Simulation summary

cubic Mg₂Sc₆O (space group Fm3̄m, no. 225), -4.5% (110) biaxial strain by HSE06 => atomic volume 19.6 Å³ per atom
cubic krypton (space group Im3̄m, no. 229) by PBEsol+D3(BJ) => atomic volume 46.9 Å³ per atom
InAl4N2P3 (space group R3m), -1% biaxial strain in the (0001) plane by optPBE-vdW => atomic volume 17.5 Å³ per atom
tetragonal CoPt₂Pd₂ (space group I4/mmm, no. 139), external pressure of 5 GPa by PBEsol => atomic volume 13.7 Å³ per atom
SbNO (space group Cc) by HSE06 => atomic volume 20.8 Å³ per atom
tetragonal Mg₄CrSTe₄ (space group I4̄, no. 82) by r2SCAN => atomic volume 30.5 Å³ per atom
CsAlS2 (space group C2/c) by HSE06 => atomic volume 31.9 Å³ per atom
triclinic ordered CuBTe₀.₂₅S₀.₂₅Se₁.₅ (space group P1, no. 1) by BEEF-vdW => atomic volume 17.8 Å³ per atom
Ba3V2O8 (space group R-3m) by PBEsol => atomic volume 15.5 Å³ per atom; vs expt.: volume = 15.88 Å³/atom (diffraction)
HfTi5Sn4 (space group P4/m), -0.75% biaxial strain in the (001) plane by r2SCAN => atomic volume 19.7 Å³ per atom
monoclinic ordered Cd₀.₆Zn₀.₄Te (space group Cm, no. 8) by PBEsol => atomic volume 31.3 Å³ per atom
Cu5RuAl6 (space group Cmmm) by r2SCAN => atomic volume 13.0 Å³ per atom
orthorhombic Ti₃InO (space group Cmcm, no. 63) by PBEsol => atomic volume 14.6 Å³ per atom
rhombohedral ordered Cd₀.₂₅Hg₀.₅Zn₀.₂₅Te (space group R3m, no. 160) by vdW-DF2 => atomic volume 38.4 Å³ per atom
WCo2Cu (space group I4/mmm) by TM => atomic volume 11.6 Å³ per atom
tetragonal Fe₃N₂ (space group I4/mmm, no. 139), spin-unpolarized by MS-B86bl => atomic volume 8.6 Å³ per atom
rhombohedral CoAl₆ (space group R3̄m, no. 166), ferromagnetic (0001) sheets with alternating magnetization by PBEsol => atomic volume 14.9 Å³ per atom
CsAgO2 (space group Pmmm) by r2SCAN => atomic volume 19.7 Å³ per atom
orthorhombic Ge₃Nb₃N₄O₆ (space group Amm2, no. 38) by r2SCAN => atomic volume 11.7 Å³ per atom
tetragonal CdZrN₂ (space group I4₁/amd, no. 141) by r2SCAN => atomic volume 13.0 Å³ per atom
tetragonal Ba₂Ni₃Sb₂O₂ (space group I4/mmm, no. 139) by PET-OMat-S (machine-learned potential) (remark: doubtful: it relaxed to a cell whose proportions differ from the given one's by over 8%) => atomic volume 20.1 Å³ per atom
orthorhombic RePd₇Pt (space group Imm2, no. 44) by r2SCAN => atomic volume 14.9 Å³ per atom
Ti4Mn3Fe (space group I4/mmm), -1.6% uniaxial strain along [001] by r2SCAN => atomic volume 12.8 Å³ per atom
In3AlN3Sb (space group P3m1) by rev-vdW-DF2 => atomic volume 18.2 Å³ per atom
trigonal Cu₂HfP₂ (space group P3̄m1, no. 164) by HSE06 => atomic volume 15.4 Å³ per atom
triclinic C₂H₈BrNOGe (space group P1̄, no. 2), external pressure of 4.5 GPa by r2SCAN+rVV10 => atomic volume 9.0 Å³ per atom
Nb12InAl3 (space group Pmmm) by r2SCAN => atomic volume 17.7 Å³ per atom
BaTiSe3 (space group P63/mmc) by PET-OMAD-S (machine-learned potential) => atomic volume 24.8 Å³ per atom
tetragonal BaPt₂As (space group I4̄2d, no. 122) by r2SCAN => atomic volume 27.6 Å³ per atom
trigonal ordered In₀.₆₂₅Ga₀.₃₇₅Se₀.₈₇₅S₀.₁₂₅ (space group P3m1, no. 156) by MACE-MPA-0+D3(BJ) (machine-learned potential) => atomic volume 27.8 Å³ per atom
Ni4FeGa5 (space group P4/mmm) by PBEsol => atomic volume 11.8 Å³ per atom
TaMnCoAl (space group F-43m), +0.8% biaxial strain in the (110) plane by GAM => atomic volume 13.1 Å³ per atom